First-principles data

Q: What does PBE+D3 give for beta-MnS (No. 216) (remark: D3 may have made this false)?
A: The lattice constant a is 5.374 Å.
Experimentally, MnS (F-43m) has a = 5.61 Å (zincblende, red form).

Task: estimate the PBE0 result for BiPS4 (No. 73).
Answer: lattice constant a 11.224 Å, lattice constant b 10.711 Å and lattice constant c 20.059 Å
Experimentally, it has a = 10.601, b = 11.112, c = 19.661 Å (diffraction, on the paper's own axes).